Simulation summary

Ca4Bi6O13 [Amm2, No. 38]; LDA (remark: doubtful: it includes the strain energy of another functional's geometry); formation energy -2.17 eV/atom
chalcopyrite ZnSnAs2; evGW0@r²SCAN; theoretical band gap 0.66 eV [observed: band gap = 0.7 eV]
SnGe2 [P-3m1, No. 164], (0001) biaxial strain, ε = -0.5%; BEEF-vdW; theoretical band gap 0.00 eV
PdAgC2 [P63/mmc, No. 194]; MACE-MPA-0 (machine-learned potential) (remark: doubtful: it relaxed to a cell whose proportions differ from the given one's by over 8%); volume 13.7 Å³/atom
V2CrMoPt8 [Fmmm, No. 69]; GAM (remark: not the ground state; doubtful); magnetic moment 0.14 μB/atom
IrSbAs [P21/c, No. 14]; PET-OMAD-S (machine-learned potential) (remark: without LO-TO splitting); highest zone-center phonon 292 cm-1
CsClF6 [R-3m]; LDA (remark: without LO-TO splitting); highest zone-center phonon 614 cm-1
B19 VPt, -0.8% [010] uniaxial strain; r2SCAN; lowest optical phonon at the zone centre (negative if imaginary) 82.18 cm⁻¹
TaSi4GeC4 [Cm, No. 8]; PBEsol; bulk modulus 177 GPa
GaAl2N3 [Imm2, No. 44], under 6 GPa pressure; PBEsol; volume 10.5 Å³/atom
Cs2FeCdC6N6 [Fm-3m, No. 225], under 8 GPa pressure; mBEEF; theoretical smallest direct gap 5.511 eV
ZrNbCO [P4/mmm, No. 123]; PBEsol; theoretical band gap 0.00 eV
CaCo2O6 [P-31m], +1.5% uniaxial strain along [11-20]; PBEsol (remark: without LO-TO splitting); highest zone-center phonon 670 cm-1
ZrMo2CN2 [I4mm]; PBEsol; density of states within about 0.2 eV of the Fermi level 0.487 states/eV per atom; Drude plasma energy (mean over directions) 6.078 eV; Drude plasma energy (in the basal plane) 7.211 eV; Drude plasma energy (along c) 2.614 eV; resistivity times mean free path, ρλ (mean over directions) 7.908 10⁻¹⁶ Ω m²; resistivity times mean free path, ρλ (in the basal plane) 5.795 10⁻¹⁶ Ω m²
V4InGeN2 [P-6m2, No. 187]; PBEsol+DMFT; theoretical band gap 0.00 eV
ScAgZn2 [F-43m]; r2SCAN; density of states within about 0.2 eV of the Fermi level 0.381 states/eV per atom; mean Fermi velocity 6.289 10⁵ m/s; Drude plasma energy (mean over directions) 5.140 eV; resistivity times mean free path, ρλ (mean over directions) 12.94 10⁻¹⁶ Ω m²
In2Al2GaSb4As [Imm2, No. 44]; r²SCAN+D3(BJ)-ATM+SOC; volume 29.8 Å³/atom
Rh2MgIn [P4/mmm, No. 123]; PET-OMat-S (machine-learned potential); volume 16.1 Å³/atom
Mg3Nb2O8 [C2/m, No. 12], under uniaxial strain of -4.5% in the [001] direction, other dimensions fixed; r2SCAN (remark: without LO-TO splitting); highest zone-center phonon 873 cm-1
LaScCu2O2Te2 [P4mm, No. 99]; PBEsol (remark: doubtful: the cell is unstable against strain in DFT); elastic constant C11 157.2 GPa; elastic constant C12 47.81 GPa; elastic constant C13 56.44 GPa; elastic constant C33 103.0 GPa; elastic constant C44 -8.12 GPa
trigonal BaSi2, (10-10) biaxial strain, ε = -0.75%; HSE06; volume 25.1 Å³/atom [observed: unstrained BaSi2 (P-3m1): volume = 25.20 Å³/atom (diffraction)]
Sr3Bi2Se6 [R-3m, No. 166]; MACE-MPA-0+D3(BJ) (machine-learned potential); volume 29.4 Å³/atom
In3AlSe6 [R3], on the lattice of In3AlS6; HSE12s+SOC; theoretical smallest direct gap 2.047 eV
CsK3H4 [I4/mmm], +2.4% biaxial strain in the (001) plane, other dimensions held; LDA; energy relative to the unstrained cell 2.917 meV/atom; mean in-plane stress, positive in tension 0.849 GPa